Simulation summary

RuF2Cl2 (Cmmm) by LDA (remark: not the ground state) → formation energy -1.29 eV per atom
Tl4MnSnF12 (R-3m), -1% (0001) biaxial strain by PBEsol (remark: doubtful) → average electron effective mass 7.86 m_0
In4Al3NP6 (R3m) by HSE06 → theoretical direct band gap 0.305 eV
monoclinic Ba2BiTaO6, [100] axis strained by +2%, remaining dimensions unchanged by HSE06 → theoretical Eg 3.55 eV; vs experiment: Ba2BiTaO6 (R-3): band gap 3.2 eV (film, 40 nm, optical absorption)
Sr3PbCu2O6 (P1), Cm-ordered by HSE12s (remark: doubtful: this method may have relaxed the cell to another structure than the given one) → cell volume per atom 14.8 Å³ per atom
Ca2HgO3 (Immm) by r2SCAN → bulk modulus B 119 GPa
Ba2Mg4Ni2ZnCd (P4mm) by PET-OMat-S (machine-learned potential) → cell volume per atom 24.9 Å³ per atom
wurtzite magnesium telluride (P6_3mc), [11-20] axis strained uniaxially by -3% by MS0 → cell volume per atom 33.6 Å³ per atom; vs experiment: unstrained MgTe (P63mc): volume 33.00 Å³/atom (diffraction)
W2CoPtNi2 (P4mm) by HSE06 → DOS within ~0.2 eV of EF 0.414 states/eV per atom, spin polarisation in the vicinity of the Fermi level 2.23 %, largest local spin magnetic moment μ_spin 1.999 μB
HfSnO4 (Cmmm) by PBEsol → Debye temperature from elastic constants 497.8 K
Co2Cu7 (P-31m) by r2SCAN → DOS within ~0.2 eV of EF 0.410 states/eV per atom, spin polarisation in the vicinity of the Fermi level -30.59 %, largest local spin magnetic moment μ_spin 1.845 μB
β-SrGeP2O8 by HSE06 → theoretical Eg 6.48 eV
TiTaNbCo (F-43m) by HSE06 (remark: doubtful: a missing or small moment may come from starting with too little spin, or none) → bulk modulus B 183 GPa
Lu6Se5 (C2/m) by PET-MAD-S 1.6 (machine-learned potential) → cell volume per atom 23.4 Å³ per atom
Ru3Cu2 (R-3m) by r2SCAN → cell volume per atom 13.0 Å³ per atom
KAuH3 (I4/mmm) by PET-OMat-S (machine-learned potential) → cell volume per atom 15.2 Å³ per atom
MoReS3Se (P3m1) by rev-vdW-DF2 → a-axis lattice constant 3.237 Å, unit cell dimension c 12.25 Å, volumetric mass density 6.833 g/cm3, avg. NN distance rNN 2.428 Å, minimum first-shell coordination distance d_min of Se 2.537 Å, d_max from Se to its first coordination shell 2.537 Å
Fe3Pd8 (C2/m) by r2SCAN → theoretical Eg 0.00 eV
Ge2H12B2N2 (P21/c) by LDA → average electron effective mass 0.69 m_0
NaSrSb (P6_3/mmc), [1-100] axis strained by +1%, remaining dimensions unchanged by SCAN+rVV10 → E_strain 0.477 meV atom⁻¹, tension-positive uniaxial stress 0.513 GPa
CoPt2 (I4/mmm), +2% (001) biaxial strain by LDA → net spin moment 0.85 μB per atom
Fe3Sn4 (C2/m), at 4.5 GPa by PBEsol → d_max from Fe to its first coordination shell 2.766 Å, dilatation ΔV/V -3.827 %
NbNi3Si2 (C2/m) by PET-OMat-S (machine-learned potential) (remark: without LO-TO splitting) → highest phonon wavenumber at q = 0 (without LO–TO splitting) 478 cm-1
Mg2TaN3 (C2/c), [010] axis strained uniaxially by +0.75% by mBEEF → average electron effective mass 0.64 m_0
Mg2AuInS4 (I-42m), +3% biaxial strain in the (001) plane, other dimensions held by HSE06 → theoretical direct band gap 2.061 eV, hole conductivity effective mass (directional harmonic mean) 0.571 m_0, E_strain 16.33 meV atom⁻¹, average in-plane stress (tensile positive) 3.576 GPa
MnSn2 (manganese distannide) (I4/mcm) by optPBE-vdW → net spin moment 0.65 μB per atom
In3B2As5 (Imm2), +1.5% (100) biaxial strain by GAM → E_strain 4.463 meV atom⁻¹, average in-plane stress (tensile positive) 2.142 GPa
Cd2Zn3STe4 (R3m) by Stillinger-Weber (force field) → cell volume per atom 28.4 Å³ per atom
YAu2Sn2 (P4/nmm) by MS0 (remark: doubtful: it includes the strain energy of another functional's geometry) → formation energy -0.64 eV per atom
BeAg2SnSe4 (I-4) by MACE-MPA-0 (machine-learned potential) → Hill-averaged shear modulus GH 16.36 GPa, Hill-averaged Young's modulus 44.05 GPa, C11 62.79 GPa, C12 42.12 GPa, C13 40.44 GPa, C33 58.88 GPa
HfZrO4 (I41/a) by PBEsol → theoretical Eg 4.23 eV
MgZrS2 (P63/mmc) by r2SCAN → cell volume per atom 17.7 Å³ per atom